We ran MACE-MPA-0 (machine-learned potential) on AgNi2Sn in Pmm2 and found that its bulk modulus is 118 GPa. We ran PBEsol on ReO3-type tungsten(VI) oxide (-2% strain applied along the [110] axis) and found that its density is 7.055 g/cm^3, its average nearest-neighbor distance is 1.896 Å, its shortest O nearest-neighbour distance is 1.895 Å, its distance from O to its farthest first-shell neighbor is 1.901 Å and its mean ε_trans is 0.691 %. Measurements on unstrained WO3 (monoclinic, P21/c) find a density of 7.2 g/cm³. We ran r2SCAN on SnGe3Te4 in Cm and found that its V/N is 29.2 Å^3/atom. We ran r²SCAN+D3(BJ) on β-tetrabromosilane (+1.5% biaxial (100) strain at constant perpendicular cell length) and found that its average nearest-neighbor distance is 2.195 Å, its shortest Si nearest-neighbour distance is 2.193 Å and its distance from Si to its farthest first-shell neighbor is 2.197 Å. When ZrOS in P-4m2 (at 10 GPa) is calculated with PBE0@PBE, the computed Eg (direct) is 4.340 eV. We ran LDA on a 2D slab of SnBiSbS₄ (remark: doubtful) and found that its CBM depth below vacuum is 5.45 eV. When tetragonal YSi₂NbO₈ in I4̄, #82 is calculated with PBE, the V/N is 10.3 Å^3/atom. We ran PBEsol on Ga2AlNAs2 in P3m1 and found that its formation energy from the elements is -0.21 eV/atom. We ran r2SCAN on a 2D slab of palladium ditelluride (biaxial in-plane strain ε = +1%) and found that its direction-averaged hole mass mh (harmonic mean) is 0.966 mₑ, its E(ε) − E(0) is 1.540 meV/atom and its mean normal membrane stress (tension positive) is 0.395 N/m. We ran EAM (force field) on cubic ZrCo₂ in Fd3̄m, #227 ((001) plane strained biaxially by +1%) and found that its E(ε) − E(0) is 1.765 meV/atom and its mean biaxial stress (tension positive) is 2.009 GPa. When cubic TaMo₃C₄ in Pm3̄m, #221 is calculated with PBE, the bulk modulus is 330 GPa. We ran r2SCAN on tetragonal Sr₂HfSnO₆ in P4/m, #83 and found that its computed band gap is 4.27 eV. We ran SevenNet-l3i5 (machine-learned potential) on trigonal Sc₂InN₃ in P3̄m1, #164 (external pressure of 3 GPa) and found that its V/N is 11.8 Å^3/atom. When hexagonal Ti₂WMoTe₈ in P6̄m2, #187 is calculated with optB88-vdW (remark: doubtful: it includes the strain energy of another functional's geometry), the formation energy from the elements is -0.34 eV/atom. We ran PBE on tetragonal TiMoPt₃Co₃ in P4̄m2, #115 and found that its density of states within about 0.2 eV of the Fermi energy is 0.724 states/eV per atom, its spin polarisation in the vicinity of the Fermi level is -19.47 % and its largest local magnetic moment (spin contribution) is 0.831 μB. When hexagonal silicon carbide in P6₃/mmc, #194 is calculated with PBE, the V/N is 8.5 Å^3/atom. Measurements on SiC (R3m) find a volume of 10.36 Å³/atom (diffraction). We ran rev-vdW-DF2 on chalcopyrite silver aluminium telluride ((001) plane strained biaxially by +1.6%) and found that its computed band gap is 0.97 eV. As measured, unstrained AgAlTe2 (I-42d) has a band gap of 2.27 eV (300 K, room-temperature measurement quoted from Tell et al.). We ran PBE on trigonal MnZnOTe in P3m1, #156 (+2% biaxial (0001) strain at constant perpendicular cell length) and found that its density of states within about 0.2 eV of the Fermi energy is 0.057 states/eV per atom, its spin polarisation in the vicinity of the Fermi level is 65.24 %, its largest local magnetic moment (spin contribution) is 4.452 μB, its E(ε) − E(0) is 6.009 meV/atom and its mean biaxial stress (tension positive) is 2.385 GPa. When ZrN in P63/mmc is calculated with PBE, the density of states within about 0.2 eV of the Fermi energy is 0.275 states/eV per atom, the isotropic shear modulus μ (Hill approximation) is 143.8 GPa, the Hill Young's modulus EH is 360.1 GPa, the c11 is 465.2 GPa, the c12 is 135.8 GPa and the c13 is 115.6 GPa. Experiment gives ZrN (NaCl type, Fm-3m) a shear modulus of 159 GPa. Experiment gives ZrN (fcc, Fm-3m) a Young's modulus of 510 GPa. When TiCrN2 in P4/mmm (+2.4% biaxial strain in the (110) plane) is calculated with PBEsol, the density of states within about 0.2 eV of the Fermi energy is 0.402 states/eV per atom, the average vF is 4.984 10⁵ m/s, the spin polarisation in the vicinity of the Fermi level is 3.61 %, the largest local magnetic moment (spin contribution) is 2.115 μB and the mean biaxial stress (tension positive) is 13.87 GPa. When tetragonal ordered Si₀.₅Ge₀.₅ in I4̄m2, #119 ((001) plane strained biaxially by -1.6%) is calculated with PBEsol, the length of lattice vector a is 3.860 Å, the cell parameter along the c axis is 16.82 Å, the density is 4.004 g/cm^3, the average nearest-neighbor distance is 2.375 Å, the shortest Si nearest-neighbour distance is 2.355 Å and the distance from Si to its farthest first-shell neighbor is 2.383 Å. We ran PBE on orthorhombic ordered Hf₀.₂₅Ti₀.₇₅Si₂ in Amm2, #38 ((100) plane strained biaxially by -1%) and found that its density of states within about 0.4 eV of the Fermi energy is 0.281 states/eV per atom, its E(ε) − E(0) is 2.499 meV/atom and its mean biaxial stress (tension positive) is -2.606 GPa. We ran GLLB-SC on orthorhombic ordered Ge₀.₅Si₀.₅O₂ in C222₁, #20 (+1% strain applied along the [001] axis) and found that its conduction-band effective mass is 0.59 mₑ. When tetragonal MnFeNi₂ in P4/mmm, #123 ((001) plane strained biaxially by -3%) is calculated with PBEsol, the length of lattice vector a is 3.397 Å, the cell parameter along the c axis is 3.639 Å, the density is 9.024 g/cm^3, the average nearest-neighbor distance is 2.402 Å, the shortest Mn nearest-neighbour distance is 2.402 Å and the distance from Mn to its farthest first-shell neighbor is 2.489 Å.